Simulation summary

- CaZnSiO4·H2O in No. 9: PBE0 calculated band gap 6.30 eV
- Al4As3Sb in No. 215, Cl-on-Sb substitution (ClSb): the study of a defect in HSE06 (with r²SCAN+rVV10's lattice and size correction) EC − ED (HSE06) 0.04 eV, min(ET − EV, EC − ET) for the deepest defect level in HSE06 0.15 eV
- Fe12Rh in No. 148: r2SCAN largest atom-resolved magnetic moment 2.89 Bohr magnetons, saturation magnetization 2.49 T, magnitude of the spin polarization at the Fermi level 62 %, energy of the lowest non-ferromagnetic order relative to the ferromagnetic state 136 meV per magnetic atom
- As16In8Mg4ReSn3 in No. 119: r²SCAN+rVV10 largest atom-resolved magnetic moment 0.49 Bohr magnetons, saturation magnetization 0.00 T, energy of the lowest non-ferromagnetic order relative to the ferromagnetic state -7 meV per magnetic atom
- orthorhombic perovskite CrLaO3: r²SCAN+rVV10 shear modulus 98 GPa, Young's modulus E 251 GPa
- KAgTe in Pnma: HSE06 calculated band gap 1.44 eV
- CdMg4Se5 in No. 156, Li-on-Mg substitution (LiMg): the study of a defect (r²SCAN+rVV10, against HSE06's band edges, with one trapped carrier's self-interaction removed) mid-gap defect formation energy in the most favourable chemical-potential limit 0.06 eV
- antifluorite Mg2Si: G₀W₀@r²SCAN calculated difference between the direct and fundamental G0W0 band gaps without excitonic effects 1.90 eV
- CoGa3Lu2 in No. 164: r²SCAN+rVV10 E_f -0.60 eV atom⁻¹
- BiIn2Se in No. 164: r²SCAN+rVV10 magnetization M 0.00 μB per atom
- ClO2SbSr in No. 63: r²SCAN+rVV10 volumetric mass density 4.99 g/cm³, energy above the convex hull of competing phases -63 meV atom⁻¹, cohesive energy Ec 4.71 eV atom⁻¹
- AlFeO3 in No. 148: r²SCAN+U volume per atom 9.4 Å³/atom [experiment: AlFeO3 (Pna21): volume 9.85 Å³/atom (298 K, diffraction)]